Compound  Space group  System  Functional  Result  expt.
AlSb  F-43m  -  HSE06@PBE  computed band gap 1.75 eV  band gap = 1.6 eV (300 K)
tetragonal BaTiO3  P4mm  -  GW (G0W0 from LDA)  computed band gap 3.38 eV  band gap = 3.3 eV (tetragonal)
Cd4Se3Te  P3m1  -  r2SCAN meta-GGA  bulk modulus 48 GPa  -
Mo6AgS8  R-3  -  GFN1-xTB (tight binding)  density of states within about 0.4 eV of the Fermi level 0.768 states/eV per atom  -
hcp Ni  -  -  EAM (force field)  volume 10.7 Å³ per atom  Ni (Fm-3m): volume = 10.94 Å³/atom (diffraction)
Sr3Fe2O5  Immm  -1% (001) biaxial strain  DFT-LDA  density of states within about 0.2 eV of the Fermi level 0.470 states/eV per atom; spin polarisation near the Fermi level -67.44 %; largest spin moment on one atom 2.276 μB  unstrained Sr3Fe2O5 (Immm): ordered moment = 2.76 μB (for Fe, 1.4 K, neutron powder diffraction)
PtCu3  Pm-3m  -  r2SCAN meta-GGA  Poisson's ratio (Hill average) 0.357; longitudinal speed of sound in a polycrystal 4.574 km/s; transverse speed of sound in a polycrystal 2.156 km/s; elastic Debye temperature 310.8 K  -
GeO  -  2D form  SevenNet-0 (machine-learned potential)  highest zone-centre vibration of the computed cell 521.8 cm⁻¹  -